Simulation summary

AgHS (Aem2) (+1.5% biaxial strain in the (100) plane, other dimensions held) was studied in HSE06+D3, where its lowest zone-center optical phonon frequency (negative if imaginary) equals 48.69 cm⁻¹.
gamma-Ge3N4 (+3% uniaxial strain along [111]) was studied in r²SCAN, where its lowest zone-center optical phonon frequency (negative if imaginary) equals 145.0 cm⁻¹, its one-third of the trace of the high-frequency dielectric tensor equals 6.527, its directionally averaged long-wavelength refractive index equals 2.555 and its signed birefringence (nε − nω) equals 0.064. As measured, unstrained Ge3N4 (Fd-3m) has a refractive index of 2.4 (Brillouin scattering combined with laser ultrasonics).
Lu4Pt4AlGa (C2/m) was studied in r²SCAN, where its mean density of states in a window of roughly ±0.4 eV centred on EF equals 0.559 states/eV per atom, its maximum phonon frequency at Γ (simulation cell) equals 352.5 cm⁻¹ and its ΔE_mix vs. Immm Lu2Pt2Al and Immm Lu2Pt2Ga equals -2.064 meV per atom.
Within r²SCAN, MgSn2Pb2Te5 (R3m) is found to have a mh* (harmonic average over directions) of 0.116 m₀.